First-principles data

According to AFQMC on the volume (with the RPA's size correction and r²SCAN's curve), potassium chlorate(VII) (KClO$_{4}$) (Pnma) has an AFQMC equilibrium volume of 14.51 Å^3/atom. Experiment gives KClO4 (Pnma) a volume of 14.80 Å³/atom (120 K, diffraction).